Computed values

Ge1 Mg4 S5 (I4, no. 79) by HSE06 → calculated band gap 2.13 eV
kesterite Cu₂ZnGeS₄ (I-4, no. 82) by MS0 → calculated band gap 1.03 eV; vs observed: band gap = 2.07 eV (300 K, optical transmission)
Hf3 In1 Ti1 (Imm2, no. 44), uniaxial strain ε = +1% along [100] by HSE06 → calculated band gap 0.00 eV
In3AlP3Sb (Cm) by DD-r2SCANH → calculated band gap 0.93 eV
Cd5ZnSe2Te4 (P3m1) by HSE06 → calculated band gap 1.15 eV
PdFeOTe (P4/nmm), -1.5% uniaxial strain along [110], other dimensions held by HSE06 (remark: doubtful: it relaxed to a cell whose proportions differ from the given one's by over 8%) → calculated band gap 0.00 eV
Al1 Lu1 (Pm-3m, no. 221), uniaxial strain ε = +0.8% along [001] by HSE06 → calculated band gap 0.00 eV
RbRhSe2 (R-3m) by r2SCAN → calculated band gap 1.03 eV
Rh1 V4 (C2/m, no. 12) by HSE06 → calculated band gap 0.00 eV
Ge3 Se2 Sn3 Te4 (Cm, no. 8) by HSE06 (remark: doubtful: the cell's symmetry or starting geometry may have kept it from a lower structure) → calculated band gap 0.55 eV
As3 Cd1 Ge1 Sb1 Sn2 (Cm, no. 8) by HSEsol → calculated band gap 0.00 eV
Ag8Al (I4/mmm), -1.5% biaxial strain in the (110) plane by HISS → calculated band gap 0.00 eV
Na1 S5 Tl1 (Cm, no. 8) by DD-PBE0 → calculated band gap 2.55 eV
YAlO3 (R-3c) by MGGAC → calculated band gap 6.05 eV
As3 Cu2 P1 Sn2 Y2 (Cm, no. 8) by HISS → calculated band gap 0.00 eV
As4 Mg2 Si1 Sn1 (I-4, no. 82), cell parameters taken from Cd₂SnSiAs₄ by LDA → calculated band gap 1.03 eV
BSb (P63mc) by HSE06 → calculated band gap 1.38 eV
As4 Cu2 Mg2 Sr3 (P-3m1, no. 164) by HSE06 → calculated band gap 1.03 eV
Bi1 O2 Y2 (I4/mmm, no. 139), (100)-plane biaxial strain: +2.4% by HSE06 → calculated band gap 0.00 eV; vs observed: unstrained Bi1 O2 Y2 (I4/mmm): band gap = 0 eV (a metal, no gap)
L12 Ni₃Ge, uniaxial strain ε = +0.8% along [111] by HSE06 → calculated band gap 0.00 eV
C2 Fe1 N2 S2 (C2/m, no. 12), uniaxial strain ε = -0.75% along [100] by HISS (remark: not the ground state) → calculated band gap 3.63 eV; vs observed: unstrained C2 Fe1 N2 S2 (C2/m): band gap = 3.2 eV (powder, diffuse reflectance)
F6 P1 Tl1 (R-3m, no. 166), (0001)-plane biaxial strain: -0.8% by PBEsol → calculated band gap 6.03 eV
O9 Sr3 Ti2 Zr1 (P-3m1, no. 164), (0001)-plane biaxial strain: +2.4% by r2SCAN → calculated band gap 2.42 eV
ordered MgSe₀.₅Te₀.₅ (I-42d, no. 122) by HSE06 → calculated band gap 3.22 eV
cubic BaF2 (Fm-3m), +1.6% biaxial strain in the (110) plane, other dimensions held by GW (G0W0@r2SCAN) → calculated band gap 9.71 eV; vs observed: unstrained BaF2 (Fm-3m): band gap = 10.5 eV
K1 S1 Sb1 (P2₁/m, no. 11) by PBEsol → calculated band gap 0.48 eV
Al8 Cu2 Rh1 Ti1 (P422, no. 89) by optB88-vdW → calculated band gap 0.00 eV
CoTe5 (P2/m), at 1 GPa by PBEsol → calculated band gap 0.00 eV
K1 La1 Te2 (R-3m, no. 166) by optB88-vdW → calculated band gap 1.60 eV
Mo1 S3 Te1 Zr1 (P3m1, no. 156) by rVV10 → calculated band gap 0.00 eV
Cd1 S2 Te3 Zn4 (Cm, no. 8) by HSE06 → calculated band gap 1.91 eV
RuNiGaAl (Pmmm) by HSE06 → calculated band gap 0.00 eV